{"formula": "Hf2Si0.25Ni0.75", "sg": "I4/mcm, tetragonal", "case": "random mixed crystal", "xc": "r2SCAN", "atomic volume [Å³/atom]": 18.0}
{"formula": "Ca(NixCo1−x)2Ge2 (x = 0.25)", "sg": "I4/mmm, tetragonal", "case": "random mixed crystal", "xc": "r2SCAN", "atomic volume [Å³/atom]": 16.2}
{"formula": "Zr6O2N", "sg": "Pnnm", "xc": "r2SCAN", "atomic volume [Å³/atom]": 16.0}
{"formula": "Y0.9Sc0.1VO4", "sg": "I41/a", "case": "random alloy", "xc": "r2SCAN", "atomic volume [Å³/atom]": 11.7}
{"formula": "rhombohedral β-copper(I) thiocyanate", "experiment": "CuSCN (Pbca): volume = 16.53 Å³/atom (diffraction)", "xc": "r2SCAN", "atomic volume [Å³/atom]": 17.0}
{"formula": "PuS2I2", "sg": "C2/m, monoclinic", "xc": "r2SCAN+rVV10", "atomic volume [Å³/atom]": 34.3}
{"formula": "Al5C3N", "sg": "P63/mmc, hexagonal", "experiment": "Al5C3N (P63mc): volume = 11.22 Å³/atom (diffraction)", "xc": "r2SCAN", "atomic volume [Å³/atom]": 11.1}
{"formula": "maricite-type VMgAgO4", "xc": "r2SCAN", "atomic volume [Å³/atom]": 12.0}
{"formula": "barium hexafluorostannate", "sg": "R-3, rhombohedral", "xc": "r2SCAN", "atomic volume [Å³/atom]": 14.6}
{"formula": "Mg2MnBr6", "sg": "P-31m", "xc": "r2SCAN+U+rVV10", "atomic volume [Å³/atom]": 26.6}
{"formula": "(InxLa1−x)2O3 (x = 0.75)", "sg": "Ia-3, cubic", "case": "random mixed crystal", "xc": "r2SCAN", "atomic volume [Å³/atom]": 14.3}
{"formula": "diniobium carbide", "sg": "P-3m1, trigonal", "xc": "r2SCAN", "atomic volume [Å³/atom]": 14.1}
{"formula": "Y2SrS4", "sg": "Pnma, orthorhombic", "xc": "r2SCAN", "atomic volume [Å³/atom]": 24.6}
{"formula": "NiMgTb", "sg": "Cmcm, orthorhombic", "xc": "r2SCAN", "atomic volume [Å³/atom]": 21.1}
{"formula": "InxGa1−xN (x = 0.25)", "sg": "P63mc, hexagonal", "case": "random mixed crystal", "xc": "r2SCAN", "atomic volume [Å³/atom]": 12.3}
{"formula": "AuAgBa4", "sg": "C2/c, monoclinic", "xc": "r2SCAN+rVV10", "atomic volume [Å³/atom]": 48.8}